monoclinic W3AlMo2N6 (Cm) was studied in PET-OMat-S (machine-learned potential), where its formation energy equals -0.43 eV/atom. Within r2SCAN meta-GGA, triclinic MoTe4Br (P-1) (remark: doubtful: it includes the strain energy of another functional's geometry) is found to have a formation energy of -0.32 eV/atom. Pd2Pt2GeSi3 (Pm) was studied in PET-MAD-S 1.6 (machine-learned potential), where its formation energy equals -0.57 eV/atom. Within PET-OMat-S (machine-learned potential), trigonal TaCrAlC (P-3m1) is found to have a formation energy of -0.34 eV/atom. Experiment gives TiCo (Pm-3m) a formation enthalpy of -82.6 kJ/mol, or -0.428 eV/atom (298 K, direct synthesis calorimetry). cubic TiCo (Pm-3m) was studied in MACE-MPA-0 (machine-learned potential), where its formation energy equals -0.39 eV/atom. tetragonal TiMoN (I4_1md) was studied in DFT (PBEsol), where its formation energy equals -0.98 eV/atom. A sheet of Tl4HF3 was studied in revPBE, where its formation energy equals -1.17 eV/atom. rhombohedral Y3LuO6 (R3) was studied in DFT (PBEsol), where its formation energy equals -3.60 eV/atom. A sheet of Bi3SbTe6 was studied in DFT (PBE) (remark: doubtful: it includes the strain energy of another functional's geometry), where its formation energy equals -0.19 eV/atom. Within DFT (PBEsol), orthorhombic ordered Hf0.5Ti1.5N (Amm2) is found to have a formation energy of -1.44 eV/atom. Within DFT (PBEsol), tetragonal ordered Ta0.5Nb0.5Co3 (P4/mmm) (remark: doubtful: it includes the strain energy of another functional's geometry) is found to have a formation energy of -0.23 eV/atom. YB2C2 (P4/mbm) was studied in DFT-LDA, where its formation energy equals -0.53 eV/atom.